Simulation summary

compound & symmetry & case & experiment & theory & remark & result \\
\hline
copper aluminum selenide & #84 & +2.25% biaxial strain in the (001) plane & unstrained CuAlSe2 (chalcopyrite, I-42d): band gap = 2.71 eV & DFT-HSE06 & - & calculated direct gap E$_g$,dir 4.064 eV; E$_{strain}$ 1.016 meV atom⁻¹; mean in-plane stress σ$_∥$ (positive = tensile) 0.235 GPa \\
Cs$_2$LiAlCl$_6$ & #225 & at 1 GPa & - & DFT-r2SCAN & - & atomic volume 24.8 Å3/atom \\
Ba$_2$HfS$_2$Se$_2$ & #139 & -1.2% biaxial strain in the (001) plane & - & PET-OMat-S (machine-learned potential) & - & lowest zone-centre optic mode frequency (negative when imaginary) 57.52 1/cm \\
PbGe$_7$ & #121 & - & - & BEEF-vdW & - & electronic density of states near the Fermi level (within about 0.2 eV) 0.077 states/eV per atom \\
Mo$_2$GaC & #194 & on the lattice of Hf2GaC & - & rev-vdW-DF2 & - & electronic density of states near the Fermi level (within about 0.2 eV) 0.824 states/eV per atom \\
NaSr$_2$CsCl$_6$ & #146 & - & - & DFT-PBEsol & doubtful & hole conductivity effective mass (directional harmonic mean) 2.639 m0 \\
Ti$_4$SiC$_2$As & #187 & - & - & DFT-PBEsol & - & lowest zone-centre optic mode frequency (negative when imaginary) 128.7 1/cm; phonon resistivity ρ$_{ph}$ perpendicular to c at room temperature 28.08 uOhm cm; phonon-induced electrical resistivity in the c direction at room temperature 51.63 uOhm cm; electron-phonon coupling constant λ 0.384; average distance an electron travels between collisions at room temperature 6.214 nm \\
cubic lanthanum iron oxide & - & - & LaFeO3 (orthorhombic perovskite, Pnma): ordered moment = 3.9 μB (for Fe) & BLYP & - & electronic density of states near the Fermi level (within about 0.2 eV) 0.462 states/eV per atom; near-E$_F$ spin polarization -53.60 %; highest spin magnetic moment among all atomic sites 2.979 μB \\
Zn2GaBiO6 & R3 & - & - & DFT-r2SCAN & - & hole conductivity effective mass (directional harmonic mean) 2.373 m0 \\
LaNi$_3$Zn$_2$ & #65 & - & - & MACE-MPA-0 (machine-learned potential) & - & polycrystalline shear modulus in the Voigt-Reuss-Hill approximation 41.14 GPa; Hill Young's modulus E$_H$ 107.9 GPa; polycrystalline Poisson's ratio ν (Hill average) 0.311; aggregate compressional wave velocity V$_P$ 4.357 km/s; transverse elastic wave velocity in the polycrystal 2.282 km/s; elastic Debye temperature θ$_D$ 304.0 K \\
YNi$_3$Cu$_2$ & #191 & +0.75% biaxial strain in the (0001) plane & - & MACE-MPA-0 (machine-learned potential) & - & lowest zone-centre optic mode frequency (negative when imaginary) 60.31 1/cm \\
InSnCu$_4$ & #216 & on the lattice of InNbCu4 & - & HISS & without LO-TO splitting & top zone-centre optical mode 312 1/cm \\
CdHg$_3$ZnTe$_5$ & #44 & at 2 GPa & - & PET-MAD-S 1.6 (machine-learned potential) & - & atomic volume 32.5 Å3/atom \\
CaLaRh$_2$ & #225 & - & - & SevenNet-0 (machine-learned potential) & - & aggregate compressional wave velocity V$_P$ 3.580 km/s; transverse elastic wave velocity in the polycrystal 1.566 km/s; elastic Debye temperature θ$_D$ 188.6 K \\
Ti2AlAg & P4/mmm & - & - & DFT-r2SCAN & doubtful: a missing or small moment may come from starting with too little spin, or none & heat of formation -0.16 eV per atom \\
aluminium & - & +2.25% shear strain between [001] and [110] & unstrained Al (Fm-3m): electron–phonon coupling constant = 0.4 & DFT-PBEsol & - & electron-phonon coupling constant λ 0.414; average distance an electron travels between collisions at room temperature 22.59 nm \\
NaBeN & #194 & - & - & MACE-MPA-0 (machine-learned potential) & - & elastic stiffness coefficient c$_{44}$ 32.88 GPa; polycrystalline Poisson's ratio ν (Hill average) 0.235; aggregate compressional wave velocity V$_P$ 8.521 km/s; transverse elastic wave velocity in the polycrystal 5.018 km/s; elastic Debye temperature θ$_D$ 753.8 K \\
D019 MoRh$_3$ & - & - & a = 5.456, c = 4.35 Å (diffraction) & DFT-r2SCAN & - & volumetric mass density 12.00 g cm⁻³; ⟨d$_{NN}$⟩ 2.680 Å; a-axis lattice constant 5.461 Å; c-axis lattice parameter 4.336 Å; ⟨d⟩ from the Mo site to its 12 NNs 2.705 Å \\
Li6YLuAs4 & C2/m & +3% biaxial strain in the (100) plane, other dimensions held & - & DFT-HSE06 & - & ⟨d$_{NN}$⟩ 2.667 Å; shortest As nearest-neighbour distance 2.576 Å; maximum first-shell bond length around arsenic 3.066 Å \\
Ba$_3$In$_2$As$_2$P$_2$ & #5 & - & - & MACE-MPA-0+D3(BJ) (machine-learned potential) & - & bulk modulus B$_0$ 44 GPa \\
TiVS$_2$Te$_2$ & #187 & - & - & optB88-vdW & - & atomic volume 22.3 Å3/atom \\
hexagonal tungsten silicide & - & +1.6% uniaxial strain along [11-20] & - & M06-HF & - & calculated direct gap E$_g$,dir 5.817 eV \\
CoNi$_2$Ga & #123 & -1% uniaxial strain along [001] & - & DFT-r2SCAN & - & avg. transverse strain ε$_T$ 0.405 % \\
CoAlSi & F-43m & - & - & DFT-PBEsol & - & elastic stiffness coefficient c$_{44}$ 61.74 GPa; intraband plasma frequency ω$_p$ (isotropic average) 6.733 eV; orientation-averaged ρλ product 6.945 10⁻¹⁶ Ω m²; polycrystalline Poisson's ratio ν (Hill average) 0.333; aggregate compressional wave velocity V$_P$ 7.106 km/s; transverse elastic wave velocity in the polycrystal 3.557 km/s \\
Rb$_3$RhH$_6$ & #225 & - & - & DFT-PBEsol & - & atomic volume 16.0 Å3/atom \\
Ca$_2$HfZrO$_6$ & #12 & - & - & HISS+SOC & - & hole conductivity effective mass (directional harmonic mean) 0.914 m0; polycrystalline shear modulus in the Voigt-Reuss-Hill approximation 74.79 GPa; Hill Young's modulus E$_H$ 193.2 GPa; highest zone-center phonon frequency of the computed cell 757.7 1/cm; formation energy referenced to the Cmcm phases of CaZrO$_3$ and CaHfO$_3$ 0.180 meV atom⁻¹; polycrystalline Poisson's ratio ν (Hill average) 0.291 \\
MgAl2GeN4 & I-42m & -1.5% biaxial strain in the (100) plane & - & MN15 & - & calculated direct gap E$_g$,dir 6.098 eV \\
SrPtGa & P63/mmc & - & - & DFT-PBEsol & - & bulk modulus B$_0$ 68 GPa \\
Ga4AlP4Sb & Imm2 & - & - & PBEsol+D3(BJ) & - & effective mass of electrons 0.18 m0 \\
NiCoS$_2$ & #166 & - & - & DFT-HSE06 & - & lowest zone-centre optic mode frequency (negative when imaginary) 108.6 1/cm \\
Sr2IrBiO6 & P-1 & - & - & DFT-r2SCAN & not the ground state; doubtful & electronic density of states near the Fermi level (within about 0.2 eV) 0.316 states/eV per atom; near-E$_F$ spin polarization -97.50 %; polycrystalline shear modulus in the Voigt-Reuss-Hill approximation 36.20 GPa; Hill Young's modulus E$_H$ 99.58 GPa; highest spin magnetic moment among all atomic sites 0.976 μB; polycrystalline Poisson's ratio ν (Hill average) 0.375 \\
MgZn$_2$STe$_2$ & #44 & - & - & DFT-r2SCAN & - & a-axis lattice constant 4.218 Å; unit-cell parameter b 4.262 Å; c-axis lattice parameter 17.81 Å; volumetric mass density 4.588 g cm⁻³; ⟨d$_{NN}$⟩ 2.537 Å; average distance from Te to its 4 nearest neighbors 2.659 Å \\